{"formula": "InLiTe2", "sg": "P-3m1", "case": "pressurized to 6 GPa", "xc": "PBE0+SOC", "remark": "without LO-TO splitting", "ω_max(Γ) [cm-1]": 304}
{"formula": "MnCs2Cl5Br", "sg": "I4mm", "xc": "DFT (PBEsol)", "remark": "without LO-TO splitting", "ω_max(Γ) [cm-1]": 336}
{"formula": "AlN", "sg": "F-43m", "case": "+3.6% shear strain between [001] and [110]", "experimental value": "AlN (F-43m): highest zone-centre phonon 646 cm⁻¹ (film, infrared spectroscopic ellipsometry)", "xc": "DFT (PBEsol)", "remark": "without LO-TO splitting", "ω_max(Γ) [cm-1]": 660}
{"formula": "Ag3SiF7", "sg": "Cm", "case": "+3% biaxial strain in the (100) plane", "xc": "DFT (PBEsol)", "remark": "without LO-TO splitting", "ω_max(Γ) [cm-1]": 685}
{"formula": "Zn3CdS3Te", "sg": "P3m1", "case": "pressurized to 0.5 GPa", "xc": "DFT (PBEsol)", "remark": "without LO-TO splitting", "ω_max(Γ) [cm-1]": 335}
{"formula": "Zr2Si2TeSe", "sg": "P4mm", "case": "-1% equibiaxial strain in (110)", "xc": "r2SCAN meta-GGA", "remark": "without LO-TO splitting", "ω_max(Γ) [cm-1]": 343}
{"formula": "BiCuSrSe3", "sg": "P2_1/m", "xc": "r2SCAN meta-GGA", "remark": "without LO-TO splitting", "ω_max(Γ) [cm-1]": 181}
{"formula": "Sn4ZnSeTe4", "sg": "I4mm", "xc": "PET-OMat-S (machine-learned potential)", "remark": "without LO-TO splitting", "ω_max(Γ) [cm-1]": 138}
{"formula": "InMn", "sg": "P4/mmm", "xc": "AM05", "remark": "without LO-TO splitting", "ω_max(Γ) [cm-1]": 228}
{"formula": "SnCu2STeSe", "sg": "P2_1", "xc": "r2SCAN meta-GGA", "remark": "without LO-TO splitting", "ω_max(Γ) [cm-1]": 278}
{"formula": "Al3Pt4Ti", "sg": "I4/mmm", "case": "cell parameters taken from TiRu4Al3", "xc": "DFT (PBEsol)", "remark": "without LO-TO splitting", "ω_max(Γ) [cm-1]": 385}
{"formula": "GaAlPSb", "sg": "P3m1", "xc": "DFT (PBEsol)", "remark": "without LO-TO splitting", "ω_max(Γ) [cm-1]": 379}
{"formula": "InY2Ag", "sg": "P4/mmm", "xc": "DFT-LDA", "remark": "without LO-TO splitting", "ω_max(Γ) [cm-1]": 158}
{"formula": "CuPd2V", "sg": "P4/mmm", "xc": "DFT (PBEsol)", "remark": "without LO-TO splitting", "ω_max(Γ) [cm-1]": 266}
{"formula": "Zr3S5Te", "sg": "P3m1", "xc": "rVV10", "remark": "without LO-TO splitting", "ω_max(Γ) [cm-1]": 323}
{"formula": "SnPbS3", "sg": "C2/m", "case": "cell parameters taken from BaSnS3", "xc": "HSEsol", "remark": "without LO-TO splitting", "ω_max(Γ) [cm-1]": 369}
{"formula": "KCsH2S2", "sg": "Pm", "case": "+1% equibiaxial strain in (100)", "xc": "DFT (PBEsol)", "remark": "without LO-TO splitting", "ω_max(Γ) [cm-1]": 2563}
{"formula": "Heusler ScCu2In", "sg": "Fm-3m", "case": "-1% biaxial strain in the (001) plane", "xc": "DFT (PBEsol)", "remark": "without LO-TO splitting", "ω_max(Γ) [cm-1]": 242}
{"formula": "ordered AlP0.5Sb0.5", "sg": "P3m1", "case": "+3% [11-20] uniaxial strain", "xc": "DFT (PBEsol)", "remark": "without LO-TO splitting", "ω_max(Γ) [cm-1]": 407}
{"formula": "GaInMn6C2", "sg": "Fm-3m", "case": "+1% [001] uniaxial strain", "xc": "r2SCAN meta-GGA", "remark": "without LO-TO splitting", "ω_max(Γ) [cm-1]": 633}
{"formula": "AuNaP2", "sg": "Cm", "xc": "DFT (PBEsol)", "remark": "doubtful; without LO-TO splitting", "ω_max(Γ) [cm-1]": 475}
{"formula": "BiSb3STe5", "sg": "Pm", "case": "+2.4% [001] uniaxial strain", "xc": "SevenNet-0+D3(BJ) (machine-learned potential)", "remark": "without LO-TO splitting", "ω_max(Γ) [cm-1]": 172}
{"formula": "ordered Ge0.7Si0.3", "sg": "R3m", "case": "+0.8% equibiaxial strain in (11-20)", "xc": "MACE-MPA-0 (machine-learned potential)", "remark": "without LO-TO splitting", "ω_max(Γ) [cm-1]": 377}
{"formula": "Hf3GeO8", "sg": "P-43m", "xc": "r2SCAN meta-GGA", "remark": "without LO-TO splitting", "ω_max(Γ) [cm-1]": 763}
{"formula": "Zn5Se3STe", "sg": "Cm", "case": "-1% biaxial strain in the (001) plane", "xc": "DFT (PBEsol)", "remark": "without LO-TO splitting", "ω_max(Γ) [cm-1]": 312}
{"formula": "CaAg2", "sg": "Imma", "case": "-1.5% biaxial strain in the (010) plane", "xc": "r2SCAN meta-GGA", "remark": "without LO-TO splitting", "ω_max(Γ) [cm-1]": 186}
{"formula": "TiAl2", "sg": "Cmmm", "case": "+2.25% shear strain between [100] and [001]", "xc": "r2SCAN meta-GGA", "remark": "without LO-TO splitting", "ω_max(Γ) [cm-1]": 370}
{"formula": "ZnCuZr2", "sg": "P4/mmm", "xc": "SevenNet-0 (machine-learned potential)", "remark": "doubtful: it relaxed to a cell whose proportions differ from the given one's by over 8%; without LO-TO splitting", "ω_max(Γ) [cm-1]": 161}
{"formula": "Co5W", "sg": "P-62m", "xc": "PET-OMat-S (machine-learned potential)", "remark": "without LO-TO splitting", "ω_max(Γ) [cm-1]": 265}
{"formula": "AlInMgSe4", "sg": "I-4", "xc": "r2SCAN meta-GGA", "remark": "without LO-TO splitting", "ω_max(Γ) [cm-1]": 366}
{"formula": "CuF3", "sg": "P6_322", "case": "-3% equibiaxial strain in (10-10)", "xc": "BLYP+D3(BJ)", "remark": "without LO-TO splitting", "ω_max(Γ) [cm-1]": 499}
{"formula": "Mn2Ge", "sg": "P6_3/mmc", "xc": "PET-OMat-S (machine-learned potential)", "remark": "without LO-TO splitting", "ω_max(Γ) [cm-1]": 280}